r2SCAN meta-GGA gives tetragonal Cu2FePd [P4mm] (+2% uniaxial deformation along [100]) (remark: without LO-TO splitting) a maximum zone-center phonon frequency (no LO-TO splitting) of 252 cm-1.
HSE06 hybrid DFT gives rhombohedral CrCuSe2 [R3m] (remark: without LO-TO splitting) a maximum zone-center phonon frequency (no LO-TO splitting) of 300 cm-1.
DFT (PBEsol) predicts that InYO2 [P63/mmc] (remark: without LO-TO splitting) has a maximum zone-center phonon frequency (no LO-TO splitting) of 567 cm-1.
r2SCAN meta-GGA predicts that tetragonal HfInTiZn [P4mm] ((001) in-plane biaxial strain of +2.4%) (remark: without LO-TO splitting) has a maximum zone-center phonon frequency (no LO-TO splitting) of 222 cm-1.
DFT (PBEsol) gives tetragonal CuNiV2 [P4/mmm] (remark: without LO-TO splitting) a maximum zone-center phonon frequency (no LO-TO splitting) of 287 cm-1.
DFT (PBEsol) gives In4Ga2N3As3 [P3m1] (remark: without LO-TO splitting) a maximum zone-center phonon frequency (no LO-TO splitting) of 573 cm-1.
r2SCAN meta-GGA gives trigonal Cd2HgTe6Zn3 [P3m1] (remark: without LO-TO splitting) a maximum zone-center phonon frequency (no LO-TO splitting) of 191 cm-1.
r2SCAN meta-GGA predicts that rhombohedral Cu2MgS2 [R-3m] (remark: without LO-TO splitting) has a maximum zone-center phonon frequency (no LO-TO splitting) of 343 cm-1.
r2SCAN meta-GGA gives orthorhombic AsGaIn4Sb4 [Imm2] (+2.4% biaxial strain parallel to (001), zero out-of-plane strain) (remark: without LO-TO splitting) a maximum zone-center phonon frequency (no LO-TO splitting) of 197 cm-1.
r2SCAN meta-GGA gives Hf2SnC MAX phase [P63/mmc] (remark: without LO-TO splitting) a maximum zone-center phonon frequency (no LO-TO splitting) of 582 cm-1.
HSE06 hybrid DFT gives monoclinic ordered Cs0.4Na0.6H [C2/m] (remark: without LO-TO splitting) a maximum zone-center phonon frequency (no LO-TO splitting) of 826 cm-1.
PET-OMat-S (machine-learned potential) gives SrCa3Pb6Ga2 [R3m] (remark: without LO-TO splitting) a maximum zone-center phonon frequency (no LO-TO splitting) of 156 cm-1.
PET-OMAD-S (machine-learned potential) predicts that half-Heusler BiLaPt (remark: without LO-TO splitting) has a maximum zone-center phonon frequency (no LO-TO splitting) of 126 cm-1.
MACE-MPA-0 (machine-learned potential) gives tetragonal BaGa2MgZn [I-4m2] (+1% uniaxial deformation along [110]) (remark: without LO-TO splitting) a maximum zone-center phonon frequency (no LO-TO splitting) of 207 cm-1.
r2SCAN+D3(BJ) gives orthorhombic CdO2Rb2 [Ibam] (remark: without LO-TO splitting) a maximum zone-center phonon frequency (no LO-TO splitting) of 438 cm-1.
PET-OMat-S (machine-learned potential) gives tetragonal Sc2Te [I4/mmm] (remark: without LO-TO splitting) a maximum zone-center phonon frequency (no LO-TO splitting) of 275 cm-1.
r2SCAN meta-GGA predicts that CuCo3Pt2 [P2/m] (remark: without LO-TO splitting) has a maximum zone-center phonon frequency (no LO-TO splitting) of 267 cm-1.
PET-OMAD-S (machine-learned potential) gives MgZn3Se3Te [P3m1] (+1% biaxial strain in the (11-20) plane, other dimensions held) (remark: without LO-TO splitting) a maximum zone-center phonon frequency (no LO-TO splitting) of 289 cm-1.
PET-MAD-S 1.6 (machine-learned potential) gives Ag3BiS4 [I-42m] (remark: without LO-TO splitting) a maximum zone-center phonon frequency (no LO-TO splitting) of 268 cm-1.
DFT (PBEsol) predicts that orthorhombic HgSe [Pmmn] (remark: without LO-TO splitting) has a maximum zone-center phonon frequency (no LO-TO splitting) of 183 cm-1. Experimentally, HgSe (F-43m) has a highest zone-centre phonon of 133 cm⁻¹ (90 K, Raman scattering).
PET-OMat-S (machine-learned potential) predicts that cubic As4Hf3 [I-43d] (remark: without LO-TO splitting) has a maximum zone-center phonon frequency (no LO-TO splitting) of 197 cm-1.
DFT (PBEsol) gives monoclinic Au2BaSe2SiTe2 [C2] (remark: without LO-TO splitting) a maximum zone-center phonon frequency (no LO-TO splitting) of 386 cm-1.
DFT (PBEsol) predicts that tetragonal ordered Cd0.5Zn0.5S [P-4m2] (+0.8% uniaxial deformation along [001]) (remark: without LO-TO splitting) has a maximum zone-center phonon frequency (no LO-TO splitting) of 306 cm-1.
DFT (PBEsol) gives tetragonal CdFr2H4 [I4/mmm] (in the unit cell of Fr2MgH4) (remark: without LO-TO splitting) a maximum zone-center phonon frequency (no LO-TO splitting) of 1063 cm-1.
r2SCAN meta-GGA gives tetragonal Al3Fe4 [I4/mmm] (+3% uniaxial deformation along [001]) (remark: without LO-TO splitting) a maximum zone-center phonon frequency (no LO-TO splitting) of 347 cm-1.
vdW-DF2 gives tetragonal NiPd2Ta [P4/mmm] ((001) in-plane biaxial strain of -3.6%) (remark: without LO-TO splitting) a maximum zone-center phonon frequency (no LO-TO splitting) of 226 cm-1.
DFT (PBEsol) gives orthorhombic Hf2O6PbSr [Imm2] (-1% uniaxial deformation along [001]) (remark: without LO-TO splitting) a maximum zone-center phonon frequency (no LO-TO splitting) of 802 cm-1.
r2SCAN meta-GGA gives Pt5GaP [P4/mmm] (-4.5% uniaxial strain along [110], other dimensions held) (remark: without LO-TO splitting) a maximum zone-center phonon frequency (no LO-TO splitting) of 391 cm-1.
PET-MAD-S 1.6+D3(BJ) (machine-learned potential) predicts that rhombohedral Al4Ga3Sb7 [R3m] (remark: without LO-TO splitting) has a maximum zone-center phonon frequency (no LO-TO splitting) of 327 cm-1.
r2SCAN meta-GGA predicts that CuAu-ordered Ga0.5Al0.5N (at a pressure of 3 GPa) (remark: without LO-TO splitting) has a maximum zone-center phonon frequency (no LO-TO splitting) of 721 cm-1.
r2SCAN meta-GGA gives cubic CuHfInNi [F-43m] (remark: without LO-TO splitting) a maximum zone-center phonon frequency (no LO-TO splitting) of 183 cm-1.
r2SCAN meta-GGA gives SnSi3O8 [Cmmm] (remark: without LO-TO splitting) a maximum zone-center phonon frequency (no LO-TO splitting) of 923 cm-1.